Simulation summary

| formula | space group | system | functional | remark | ΔE_f [eV per atom] | experiment |
|---|---|---|---|---|---|---|
| mercury zinc telluride HgZn4Te5 | R3m | - | TM | doubtful: it includes the strain energy of another functional's geometry | -0.27 | - |
| Rb2SrMgBi2 intermetallic | P-4m2 | - | GGA-PBEsol | - | -0.58 | - |
| CaClCs2I3 | Immm | - | r²SCAN | - | -2.12 | - |
| AsBiSb2Y4 | Cmmm | - | HSE | - | -1.43 | - |
| AsB2K6PSb2 | P1 | - | GGA-PBEsol | - | -0.24 | - |
| Na2Rb2SSe | P4mm | - | HSE | - | -0.88 | - |
| CaCdF4 | P4/mmm | 1 + 1 superlattice | GGA-PBEsol | - | -3.06 | - |
| cobalt ruthenium palladium silicide CoRu3Pd4Si4 | I-42m | - | HSE | doubtful | -0.51 | - |
| molybdenum nickel silicide MoNi2Si2 | P4/mbm | - | GGA-PBEsol | - | -0.52 | - |
| AcLi4Na2P4Sc | C2/m | - | PET-OMat-S (machine-learned potential) | - | -0.83 | - |
| LaZn intermetallic | Imma | - | optB88-vdW | - | -0.30 | LaZn (Pm-3m): formation enthalpy = -59.99 kJ/mol, or -0.3109 eV/atom (powder, 298 K, solution calorimetry in liquid tin) |
| M'-type O4TaY | - | - | SOGGA11 | - | -2.93 | formation enthalpy = -2067 kJ/mol (M' monoclinic, powder, 298 K, oxide melt solution calorimetry with literature oxide enthalpies) |